| Compound | Space group | Case | Theory | Volume per atom [Å³ per atom] | experiment |
|---|---|---|---|---|---|
| Sc2Pt6B | Fm-3m | - | OFR2 | 15.1 | - |
| C2H4O2SSe | Pc | - | r²SCAN+D3(BJ) | 11.5 | volume 11.87 Å³/atom (173 K, diffraction) |
| InAlTe2 | R-3m, no. 166 | - | DFT-r2SCAN | 28.8 | - |
| Pd2Pb | P63/mmc, no. 194 | +2% isotropic strain within the (0001) plane | DFT-PBEsol | 17.9 | - |